Computed values

optB88-vdW predicts that In2B2P3As in R3m (remark: doubtful: it includes the strain energy of another functional's geometry) has a formation energy of 0.17 eV atom⁻¹. r2SCAN+rVV10 predicts that SnZnO2 in P21/m has a cell volume per atom of 14.7 Å³/atom. HSE06@PBE gives Ga3AlO6 in Cm (-0.75% uniaxial strain along [001]) a calculated direct gap Eg,dir of 4.282 eV. Experimentally, Al0.5Ga1.5O3 (alloy, monoclinic beta, C2/m) has a band gap of 5.15 eV (film, XPS energy loss onset). PBE+U predicts that Gd4CoAl in F-43m has a length of lattice vector a of 13.50 Å. RPBE gives Ti3MoRuCo in P4mm a calculated VBM–CBM gap of 0.00 eV. DFT-PBE predicts that rhombohedral double perovskite Ba2BiTaO6 (+1% equibiaxial strain in (0001)) (remark: doubtful) has a harmonic mean of the directional hole effective masses of 0.429 m0. DFT-PBEsol gives MnCu3 in Cmmm (+0.75% uniaxial strain along [010]) (remark: not the ground state) a longest Cu bond length in the first coordination shell of 2.578 Å and an average strain perpendicular to the loading direction of -0.302 %. DFT-PBEsol gives Fe2CoNi in Cmmm an average vF of 3.025 10⁵ m/s and a largest atomic spin magnetic moment of 2.580 Bohr magnetons.